Simulation summary

Formula	Symmetry	Case	Method	Remark	Result	experimental value
wurtzite GaP	P63mc	-	GFN1-xTB (tight binding)	-	Voigt–Reuss–Hill shear modulus 37.88 GPa; Hill Young's modulus E$_{H}$ 96.05 GPa; elastic constant C$_{11}$ 124.2 GPa; elastic constant C$_{12}$ 48.20 GPa; elastic constant C$_{13}$ 32.27 GPa; elastic constant C$_{33}$ 146.3 GPa	GaP (F-43m): shear modulus 55.3 GPa (isotropic average of measured elastic constants), Young's modulus 139 GPa (polycrystal, 298 K)
ordered Hf$_{0.5}$Zr$_{0.25}$Ti$_{0.25}$O$_{2}$	C2/m	-2.25% equibiaxial strain in (001)	PBE	-	first-shell Hf bond distance (max.) 2.101 Å; ε$_{⊥}$ (normal to the (001) plane) 2.704 %	-
silver tantalate (AgTaO$_{3}$)	R$\bar{3}$c	+4.5% uniaxial strain parallel to [1$\bar{1}$00]	HSE06@PBE	-	theoretical minimum direct energy gap 3.772 eV	-
Sc1 Ta1 V1 Zr1	Pmm2	-	PBEsol	-	cell parameter a 3.360 Å; b 4.470 Å; cell length c 4.921 Å; ρ$_{calc}$ 8.268 g/cm³; mean distance to the closest neighbouring atom 2.837 Å; minimum distance from V to its nearest neighbors 2.817 Å	-
bismuth antimonide (BiSb)	Fm$\bar{3}$m	-	WC	doubtful: it includes the strain energy of another functional's geometry	total energy with respect to the P4/mmm structure -18.88 meV per atom	-
Pb2GeSn	P3m1	-	PET-MAD-S 1.6 (machine-learned potential)	-	volume 35 Å³/atom	-
YNbCoPd	Amm2	at 6 GPa	PBEsol	-	electronic DOS in a window of about ±0.2 eV centered on the Fermi energy 0.730 states/eV per atom; mean Fermi velocity ⟨v$_{F}$⟩ 3.211 10⁵ m/s	-
ordered Ga$_{0.625}$Al$_{0.375}$Se	P3m1	shear strain of +1.12% between the [1$\bar{1}$00] and [0001] directions	PBE+D3(BJ)	-	theoretical electronic band gap 1.0 eV	-
Cu1 Hf4 Li1 S8	F$\bar{4}$3m	-	SevenNet-l3i5 (machine-learned potential)	-	volume 20 Å³/atom	-
Cu2 Ga1 O4 Sc1	P$\bar{3}$1m	-	LDA	doubtful: it includes the strain energy of another functional's geometry	energy relative to the P$\bar{3}$m1 ordering 11.58 meV per atom	-
GeSi5	P3m1	+2% biaxial strain in the (0001) plane	HSE06@PBE	-	theoretical minimum direct energy gap 0.989 eV	-
ordered Zr$_{0.5}$Ti$_{0.5}$Cu	Amm2	-	PBEsol	-	electronic DOS in a window of about ±0.2 eV centered on the Fermi energy 1.170 states/eV per atom; mean Fermi velocity ⟨v$_{F}$⟩ 1.919 10⁵ m/s	-
Ca2Zn3O5	Immm	-	rigid-ion Morse (force field)	-	volume 12 Å³/atom	-
Pb1 S1 Se1 Sn1	Pm	-2% equibiaxial strain in (001)	rev-vdW-DF2	-	cell parameter a 4.292 Å; b 4.109 Å; cell length c 11.84 Å; ρ$_{calc}$ 6.950 g/cm³; mean distance to the closest neighbouring atom 2.733 Å; minimum distance from Pb to its nearest neighbors 2.830 Å	-
Mg1 O6 Zn5	C222	under uniaxial strain of +3% in the [001] direction, other dimensions fixed	PBEsol	-	mean distance to the closest neighbouring atom 1.992 Å; minimum distance from Mg to its nearest neighbors 1.988 Å; first-shell Mg bond distance (max.) 1.988 Å	-
ordered CuIn$_{0.5}$Al$_{0.5}$O$_{2}$	P$\bar{3}$m1	+2.4% uniaxial strain parallel to [1$\bar{1}$00]	MACE-MPA-0+D3(BJ) (machine-learned potential)	-	min. optical phonon freq. at Γ (imag. as negative) 44.72 cm-1	-
ordered W$_{0.5}$Mo$_{0.5}$Se$_{0.75}$Te$_{1.25}$	P3m1	+2% uniaxial strain parallel to [0001]	GLLB-SC	-	conduction-band effective mass 0.44 m_0	-
As1 P1 Se1 Te2	R3m	-	r2SCAN+rVV10	-	directionally averaged hole effective mass (harmonic mean) 0.242 m_0	-
Tl3SbTe3	R3m	-	GW (G₀W₀@PBE)	-	theoretical electronic band gap 0.5 eV	-
indium(III) fluoride (InF$_{3}$)	R$\bar{3}$c	-	optB88-vdW	doubtful: it relaxed to a cell whose proportions differ from the given one's by over 8%	volume 14 Å³/atom	volume 15.19 Å³/atom (diffraction)
Ni1 Pd3 Si8	Pmmm	-	PBE	-	electronic DOS in a window of about ±0.4 eV centered on the Fermi energy 0.322 states/eV per atom	-
CsCl-type caesium bromide	-	-	PBEsol	without LO-TO splitting	highest Γ-point phonon frequency 69 cm-1	highest zone-centre phonon 76.39 cm⁻¹ (measured phonon dispersion)
SnCSi2O8	P3m1	at 6 GPa	PBEsol	-	volume 17 Å³/atom	-
ordered Sn$_{0.75}$Ge$_{0.25}$O$_{2}$	C2/m	-1.5% equibiaxial strain in (001)	revTPSS	-	theoretical minimum direct energy gap 1.322 eV	-
Mo1 Si1 V1	F$\bar{4}$3m	-	MACE-MPA-0 (machine-learned potential)	-	ΔH$_{f}$ 0.3 eV per atom	-
ordered Ta$_{1.5}$Nb$_{0.5}$O$_{5}$	Pm	-	PBE0	-	theoretical electronic band gap 4.2 eV	-
Pb1 Sn1	Pmma	-	PBEsol	-	electronic DOS in a window of about ±0.2 eV centered on the Fermi energy 0.187 states/eV per atom; mean Fermi velocity ⟨v$_{F}$⟩ 6.511 10⁵ m/s	-
ordered CdSe$_{0.5}$Te$_{0.5}$	P3m1	-	B3LYP	-	theoretical electronic band gap 1.3 eV	-
beta-germanium(IV) nitride	-	-	PBEsol	-	compression modulus 188 GPa	bulk modulus 218 GPa (β)
ordered BeI$_{1.25}$Br$_{0.75}$	P1	-0.5% equibiaxial strain in (001)	r2SCAN+D3(BJ)	-	directionally averaged hole effective mass (harmonic mean) 2.741 m_0; energy difference ΔE with respect to the unstrained lattice 0.106 meV per atom; mean in-plane stress (negative in compression) -0.085 GPa	-
La1 N2 O1 Ta1	Fmmm	+1% uniaxial strain parallel to [010]	r2SCAN	doubtful	directionally averaged hole effective mass (harmonic mean) 0.321 m_0	-
BaZrGa2Pb2	Amm2	-	PET-OMat-S (machine-learned potential)	-	volume 29 Å³/atom	-